Mg2CrWO8 in Amm2 by DFT (PBE) (remark: doubtful) → electron effective mass 3.51 m_e
orthorhombic HfZr₂GeSe₈ in Pmm2, No. 25 by DFT (PBE) → calculated density 4.979 g cm⁻³, mean NN distance 2.593 Å, unit-cell parameter a 3.730 Å, lattice constant b 5.296 Å, lattice parameter c 17.99 Å, ⟨d⟩ from the Se site to its 2 NNs 2.625 Å
tetragonal Ba₂MgCrO₆ in P4/mmm, No. 123 by DFT (PBEsol) → D(E) averaged from about 0.2 eV below to about 0.2 eV above E_F 0.349 states/eV per atom
WMo3S8 in P-6m2, -2% biaxial strain in the (0001) plane by PBE+D3(BJ) → electron effective mass 0.50 m_e
dolomite-type SrB₂SnO₆, +3% (0001) biaxial strain by DFT (PBE) → unit-cell parameter a 5.150 Å, lattice parameter c 16.53 Å, calculated density 4.251 g cm⁻³, mean NN distance 1.589 Å, minimum first-shell distance around O 1.396 Å, distance from O to its farthest first-shell neighbor 1.396 Å; vs expt.: unstrained SrB2SnO6 (R-3): a = 4.941, c = 16.768 Å (diffraction)
rutile VO2 in P42/mnm, at 10 GPa by DFT-LDA → calculated electronic band gap 0.00 eV; vs expt.: VO2 (monoclinic M1, P21/c) at ambient pressure: band gap 0.6 eV
trigonal WNb₃S₇Se in P3m1, No. 156, at a pressure of 3 GPa by rev-vdW-DF2 (remark: doubtful) → D(E) averaged from about 0.4 eV below to about 0.4 eV above E_F 0.532 states/eV per atom
rhombohedral PbFe₂ZrO₆ in R3, No. 146, -1% [0001] uniaxial strain by DFT (PBE) → total magnetic moment per atom 0.00 μB per atom
ZrTiH4 in C2/m by DFT (PBEsol) → E_form -0.68 eV/atom
orthorhombic MnInAl in Fmmm, No. 69 by PET-OMat-S (machine-learned potential) (remark: without LO-TO splitting) → highest optical phonon frequency at Γ 351 cm^-1
CaCdI4 in P2/m by PBE+D3(BJ) (remark: without LO-TO splitting) → highest optical phonon frequency at Γ 203 cm^-1
monoclinic CuCo₂CrO₄ in C2/m, No. 12, -0.5% (001) biaxial strain by DFT (PBEsol) → mean atomic volume 9.9 A^3/atom
monoclinic PtPdAuCd in P2/m, No. 10, +3% (001) biaxial strain by DFT (PBEsol) → unit-cell parameter a 4.987 Å, lattice constant b 2.975 Å, lattice parameter c 4.789 Å, calculated density 15.18 g cm⁻³, mean NN distance 2.808 Å, minimum first-shell distance around Au 2.808 Å
NaLiNb2S6 in R32 by r2SCAN meta-GGA (remark: doubtful: it includes the strain energy of another functional's geometry) → E_form -1.02 eV/atom
hexagonal WMoS₄ in P-6m2, No. 187, +2.4% [0001] uniaxial strain by PBE+D3(BJ) → mean atomic volume 17.7 A^3/atom
Rb2TaNbO6 in Fm-3m by PBE0 → calculated electronic band gap 3.74 eV